HSE06 run on Mg3ZnS4 (Pm-3m, cubic), at 6 GPa finished: computed band gap = 1.27 eV
PBEsol run on HgTl2Te4 (I-4), on the lattice of HgIn2Te4 finished: computed band gap = 0.00 eV
SCAN run on Ba2ZrTiO6 (Fm-3m, cubic), +0.5% biaxial strain in the (001) plane finished: computed band gap = 2.78 eV; vs experiment: unstrained Ba2ZrTiO6 (alloy, Pm-3m): band gap 3.3 eV (diffuse reflectance)
PBEsol run on Sr2RuNbO6 (P4/mbm, tetragonal) finished: computed band gap = 0.00 eV
HSE06 run on InBNAs (R3m, rhombohedral), on the lattice of InBNP finished: computed band gap = 0.37 eV
HSE06@PBE run on Ca3WO6 (R-3, rhombohedral), -2% biaxial strain in the (0001) plane finished: computed band gap = 5.29 eV; vs experiment: unstrained Ca3WO6 (P21/c): band gap 3.6 eV (powder, diffuse reflectance)
LDA run on PtPdTe4 (P21/c, monoclinic) finished: computed band gap = 0.00 eV
PBE run on RuIrNi2Al4 (R-3m, rhombohedral) finished: computed band gap = 0.00 eV
revTPSS run on Sr2TiNbO6 (P4/mmm), +2.25% biaxial strain in the (001) plane finished: computed band gap = 0.00 eV
rev-vdW-DF2 run on Bi3SbTe6 (R3m, rhombohedral), -1.5% biaxial strain in the (0001) plane finished: computed band gap = 0.28 eV
PBEsol run on zinc-blende AlP (F-43m), +3% uniaxial strain along [001] finished: computed band gap = 1.34 eV; vs experiment: unstrained AlP (zincblende, F-43m): band gap 2.41 eV (300 K, indirect)
HSE06@PBE run on SnI4 (P-43m, cubic) finished: computed band gap = 1.78 eV; vs experiment: SnI4 (Pa-3): optical gap 2.6 eV (film, UV-vis absorption)
PBE run on GaAlO3 (R3c, rhombohedral) finished: computed band gap = 3.64 eV; vs experiment: GaAlO3 (alloy, R-3c): band gap 6.45 eV (film, XPS energy-loss onset)
HSE06@PBE run on AlTaO4 (P2/c) finished: computed band gap = 5.53 eV
PBEsol+D3(BJ) run on GaAl2P2Sb (P3m1, trigonal) (remark: doubtful: so small a gap may close between the k-points) finished: computed band gap = 0.08 eV
PW91 run on zinc blende GaP (F-43m, cubic) finished: computed band gap = 1.58 eV; vs experiment: band gap 2.26 eV (cubic, 300 K)
HSE06@PBE run on InS, freestanding sheet finished: computed band gap = 2.68 eV
LDA run on In5N2As3 (R3m), -0.8% uniaxial strain along [0001] finished: computed band gap = 0.00 eV
GW (G0W0@PBE) run on hexagonal Y2O3 (P-3m1, trigonal) finished: computed band gap = 5.86 eV; vs experiment: Y2O3 (bixbyite, Ia-3): band gap 5.5 eV
HSE06@PBE run on Ba2YTaO6 (Fm-3m, cubic), -1% uniaxial strain along [110] finished: computed band gap = 5.11 eV; vs experiment: unstrained Ba2YTaO6 (Fm-3m): band gap 4.6 eV (powder, diffuse reflectance)
AM05 run on CdSnTe2 (Cmmm) finished: computed band gap = 0.00 eV
GW (G0W0@PBE) run on w-AlN finished: computed band gap = 5.78 eV; vs experiment: band gap 6.28 eV (hexagonal, 0 K)
r2SCAN0 run on zinc-blende GaAs (F-43m), +1.6% uniaxial strain along [110] finished: computed band gap = 1.75 eV; vs experiment: unstrained GaAs (cubic, F-43m): band gap 1.42 eV (direct)
HSE06@PBE run on Pb3HfZr2O9 (Cmmm, orthorhombic) finished: computed band gap = 3.52 eV
PBEsol run on Ge5Si3 (R3m, rhombohedral) finished: computed band gap = 0.21 eV
r²SCAN run on SnGeSi6 (R3m, rhombohedral) finished: computed band gap = 0.43 eV
HSE06 run on GeSe2 (I-42d, tetragonal) finished: computed band gap = 2.49 eV; vs experiment: GeSe2 (amorphous): optical gap 2.1 eV (298 K)
PBE run on Sn2GeSe3 (P-3m1, trigonal), -3% biaxial strain in the (10-10) plane finished: computed band gap = 0.00 eV
LDA run on LaAsO4 (I41/amd, tetragonal) finished: computed band gap = 3.95 eV
HSE06@PBE run on Sn3GeO8 (Cmmm, orthorhombic), +2% uniaxial strain along [010] finished: computed band gap = 2.58 eV
RPBE run on ZrTaC (R3m, rhombohedral) finished: computed band gap = 0.00 eV
LDA run on SnGeSi2O8 (C2, monoclinic) finished: computed band gap = 3.14 eV